BaTeO2(SO4) in P21
functional: r²SCAN
V/N: 15.4 Å^3/atom

Cu4AuPO4 in I4/m
functional: r2SCAN+rVV10
V/N: 14.3 Å^3/atom

rhombohedral SnAlPtIrZr₂Li₂ in R3m
functional: HSEsol
V/N: 15.9 Å^3/atom

AlMo7O12 in R-3
functional: r2SCAN+U
V/N: 11.5 Å^3/atom

trigonal Bi₂Ag₄Mg in P3̄
functional: r2SCAN+rVV10
V/N: 22.9 Å^3/atom

monoclinic MoZrBa₂O₆ in Cm
functional: r2SCAN+U
V/N: 14.2 Å^3/atom

hexagonal Mn₃Y₂P₄ in P6₃/mmc
functional: r2SCAN+rVV10
V/N: 17.1 Å^3/atom

monoclinic ZrScAg₃Te₅ in C2/m
functional: r2SCAN+rVV10
V/N: 27.4 Å^3/atom

monoclinic CaSiO₃ in P2₁/m
functional: r²SCAN
V/N: 12.4 Å^3/atom
experiment: CaSiO3 (P-1): volume 13.26 Å³/atom (diffraction)

monoclinic RuNi₃Sb₃ in C2/m, spin-unpolarized
functional: r2SCAN+rVV10
V/N: 16.1 Å^3/atom

ScCo3Ge3 in Pnma
functional: r²SCAN
V/N: 13.9 Å^3/atom

orthorhombic CrFeTe₅ in Pmm2
functional: r2SCAN+rVV10
V/N: 26.6 Å^3/atom

Li2CaTi3Sb2Te3 in R3m
functional: r²SCAN
V/N: 24.3 Å^3/atom

orthorhombic VTiZrO₆ in P2₁2₁2₁
functional: r2SCAN+U
V/N: 10.5 Å^3/atom

rhombohedral SnAlAsO₄ in R3m
functional: r2SCAN+rVV10
V/N: 16.5 Å^3/atom

Sc2Sn in I4/mmm
functional: r²SCAN
V/N: 24.0 Å^3/atom

monoclinic Sn₃InLiK₄ in Cc
functional: r²SCAN
V/N: 37.0 Å^3/atom

orthorhombic FeYN₂ in Pnma
functional: r²SCAN
V/N: 12.2 Å^3/atom

orthorhombic Ni₂Ba₃O₅ in Cmce
functional: r2SCAN+U
V/N: 17.6 Å^3/atom

monoclinic ZrTl₂O₃ in P2₁/m, spin-unpolarized
functional: r²SCAN
V/N: 18.1 Å^3/atom

monoclinic Ti₅As₂ in C2/m
functional: r2SCAN+rVV10
V/N: 16.1 Å^3/atom

tetragonal TaTiAlN₄ in I4/mmm
functional: r²SCAN
V/N: 10.4 Å^3/atom

tetragonal ZnCdSe₂ in P4̄m2
functional: r²SCAN
V/N: 25.6 Å^3/atom

triclinic VTa₂N₅ in P1̄
functional: r²SCAN
V/N: 12.1 Å^3/atom